tetragonal CsPb2Cl5, at 1 GPa
functional: PBEsol
volume: 28.0 Å³/atom
observed: CsPb2Cl5 (I4/mcm) at ambient pressure: volume 30.19 Å³/atom (223 K, diffraction)

BaPbTi2O6 (I4mm)
functional: MACE-MPA-0 (machine-learned potential)
volume: 14.2 Å³/atom

Zn5S2Se2Te (I-4m2)
functional: Stillinger-Weber (force field)
volume: 22.9 Å³/atom

SrCaTi2O6 (Cmmm)
functional: r²SCAN
lattice constant a: 7.660 Å
lattice constant b: 7.747 Å
lattice constant c: 3.909 Å
density: 4.573 g/cm³
mean distance to the nearest neighbour: 2.066 Å
shortest distance from O to its first shell of neighbours: 1.936 Å

TaW (Cmmm)
functional: PBEsol
remark: without LO-TO splitting
highest zone-center phonon: 199 cm-1

PtAgCu4 (Pm)
functional: PBEsol
volume: 12.9 Å³/atom

MoVP2I2 (P-6m2)
functional: LDA
remark: doubtful
magnetic moment: 0.30 μB/atom

vacancy-ordered double perovskite K2PtBr6 (Fm-3m)
functional: PBE
volume: 32.8 Å³/atom
observed: volume 30.80 Å³/atom (diffraction)

zincblende ZnO, +3% uniaxial strain along [111]
functional: RPBE
volume: 12.8 Å³/atom
observed: unstrained ZnO (P63mc): volume 11.90 Å³/atom (298 K, diffraction)

SiS2 (P6222)
functional: LDA
remark: doubtful
electron effective mass: 0.31 m_e

chalcopyrite AgGaSe2
functional: PBEsol+D3(BJ)
computed smallest direct gap: 0.278 eV
observed: band gap 1.8 eV (chalcopyrite, 298 K, direct)

Li4NCl (R-3m), -3% biaxial strain in the (0001) plane, other dimensions held
functional: HSE06@PBE
computed smallest direct gap: 3.276 eV